QSGW with the vertex predicts that SrZrN2 (R-3m) has a bandgap Eg (QSGW + vertex) of 1.58 eV and a vertex-corrected QSGW direct band gap of 2.10 eV.
QSGW with the vertex gives KNaAu2H6 (I-4m2) a bandgap Eg (QSGW + vertex) of 2.16 eV and a vertex-corrected QSGW direct band gap of 2.19 eV.
QSGW with the vertex gives NbHS2 (P63/mmc) a bandgap Eg (QSGW + vertex) of 2.26 eV and a vertex-corrected QSGW direct band gap of 2.73 eV.
QSGW with the vertex gives yttrium oxyiodide (YOI) (P4/nmm) a bandgap Eg (QSGW + vertex) of 5.54 eV and a vertex-corrected QSGW direct band gap of 5.84 eV.
QSGW with the vertex predicts that platinum(IV) oxide (PtO2) (Pnma) has a bandgap Eg (QSGW + vertex) of 2.56 eV and a vertex-corrected QSGW direct band gap of 2.56 eV. When PtO2 (P-3m1) is measured, the band gap is 1.8 eV (nanostructure, quoted from Jin et al.).
QSGW with the vertex gives h-boron nitride (P63/mmc) a bandgap Eg (QSGW + vertex) of 6.84 eV and a vertex-corrected QSGW direct band gap of 7.32 eV. Experimentally, it has a band gap of 5.8 eV (hexagonal (h-BN), reflection). Experimentally, BN (hexagonal (layered), P63/mmc) has a smallest direct gap of 6.42 eV (film, 300 K, photocurrent excitation spectroscopy).